Computed values

Formula & Symmetry & Case & Method & Remark & Result & lab value \\
\hline
PdCoAuIn & Pmmm & - & vdW-DF-cx & - & volume 15.7 Å³/atom & - \\
rhombohedral LiRhSe2 & R-3m, No. 166 & - & MACE-MPA-0 (machine-learned potential) & - & lowest optical phonon at the zone centre (negative if imaginary) 132.6 cm⁻¹ & - \\
orthorhombic Fe5CoPt4 & Cmmm, No. 65 & in the unit cell of Fe5CoNi4 & PBEsol & - & computed band gap 0.00 eV & - \\
tetragonal Zn4MnSe4Te & I-4, No. 82 & - & PET-OMat-S (machine-learned potential) & without LO-TO splitting & highest zone-center phonon 210 cm-1 & - \\
orthorhombic NbW3S4Se4 & Imm2, No. 44 & ε = +3% along [001], all other strain components zero & rVV10 & - & computed band gap 0.00 eV & - \\
MoPt2-type VPt2 & Immm, No. 71 & - & PET-OMat-S (machine-learned potential) & - & shear modulus (Hill average) 108.1 GPa; Young's modulus (Hill average) 280.8 GPa; Poisson's ratio (Hill average) 0.299; longitudinal speed of sound in a polycrystal 4.765 km/s; transverse speed of sound in a polycrystal 2.551 km/s; elastic Debye temperature 346.3 K & - \\
1T-NbS2 & - & -1.5% strain applied along the [0001] axis & GFN1-xTB (tight binding) & doubtful: it relaxed to a cell whose proportions differ from the given one's by over 8% & density of states within about 0.2 eV of the Fermi level 1.143 states/eV per atom; mean Fermi velocity 1.987 10⁵ m/s; energy relative to the unstrained cell 2.289 meV/atom; uniaxial stress, positive in tension -2.671 GPa & - \\
tetragonal CaCoNiSi2 & I-4m2, No. 119 & in the unit cell of CaCoNiGe2 & optPBE-vdW & - & magnetic moment 0.15 μB/atom & - \\
orthorhombic ordered Cd0.2Zn0.8S0.4Se0.6 & Imm2, No. 44 & -1% (100) biaxial strain & Stillinger-Weber (force field) & - & energy relative to the unstrained cell 1.748 meV/atom; mean in-plane stress, positive in tension -1.244 GPa & - \\
hexagonal WC & P-6m2, No. 187 & -3% strain applied along the [11-20] axis & HSE06 & - & volume 10.1 Å³/atom & unstrained WC (P-6m2): volume 10.38 Å³/atom (300 K, diffraction) \\
trigonal MnNiSb2 & P-3m1, No. 164 & - & PBEsol & not the ground state & longitudinal speed of sound in a polycrystal 4.383 km/s; transverse speed of sound in a polycrystal 2.363 km/s; elastic Debye temperature 301.2 K & - \\
monoclinic InSe & - & - & r2SCAN+SOC & doubtful: it includes the strain energy of another functional's geometry & energy relative to the P63/mmc structure 33.43 meV/atom & - \\
monoclinic TiMo3SSe7 & Pm, No. 6 & - & optB88-vdW & - & volume 21.2 Å³/atom & - \\
rhombohedral TiMnO3 & R3c, No. 161 & at 5 gigapascals & PBEsol & - & volume 10.2 Å³/atom & TiMnO3 (R-3) at ambient pressure: volume 10.89 Å³/atom (diffraction) \\
orthorhombic InCuS & Pnma, No. 62 & - & PBEsol & - & volume 19.3 Å³/atom & - \\
orthorhombic ordered GaP0.2As0.8 & Imm2, No. 44 & +3% (001) biaxial strain & PBEsol & - & computed smallest direct gap 0.246 eV & GaP0.2As0.8 (alloy, F-43m): band gap 1.67 eV (polycrystal, 1e+17 carriers per cm³, 300 K, direct, electroreflectance) \\